Computed values

Crystal, Symmetry, Case, Theory, Remark, Highest Γ-point phonon frequency [1/cm], experimental value
ZnAl2Se4, I-42m, -, GGA-PBEsol, without LO-TO splitting, 403, -
MoSi2-type Au2Al, I4/mmm, +1.6% [110] uniaxial strain, PET-OMat-S (machine-learned potential), without LO-TO splitting, 199, -
Al2PbBr6, R3, -, r²SCAN+D3(BJ), without LO-TO splitting, 479, -
Pd5Zn, Cmmm, -, SevenNet-l3i5 (machine-learned potential), without LO-TO splitting, 186, -
ordered Mg0.75Hg0.25O, Pmmm, -, SevenNet-0 (machine-learned potential), without LO-TO splitting, 548, -
Cs2MoOF5, I4mm, -, GGA-PBEsol, without LO-TO splitting, 936, -
Fe2PbO4 spinel, -, -, r²SCAN, not the ground state; without LO-TO splitting, 589, -
wurtzite InP, P63mc, "+1.5% uniaxial strain along [1-100], other dimensions held", GGA-PBEsol, without LO-TO splitting, 321, "unstrained InP (zinc blende (B3), F-43m): highest zone-centre phonon = 306.9 cm⁻¹ (confocal micro-Raman)"
Pb2HgSnS4, Pmm2, -, PET-MAD-S 1.6 (machine-learned potential), without LO-TO splitting, 225, -
Al4N3P, Cm, strained +0.75% in shear between [010] and [100], GGA-PBEsol, without LO-TO splitting, 641, -
WTi5, C2/m, -, GGA-PBEsol, without LO-TO splitting, 252, -
YSc3Al4Pb4, Cm, lattice parameters set to YSc3Al4Ge4 values, SevenNet-0 (machine-learned potential), without LO-TO splitting, 380, -
ordered Cd0.4Hg0.6S0.2Te0.8, Cm, -0.8% [010] uniaxial strain, GGA-PBEsol, without LO-TO splitting, 256, -
TiCu2Al, P4/mmm, -, GGA-PBEsol, without LO-TO splitting, 329, -
BeAg2GeS4, I-4, -, r²SCAN, without LO-TO splitting, 512, -
Al4Ga, I4/m, on the lattice of Al4Si, r²SCAN, without LO-TO splitting, 335, -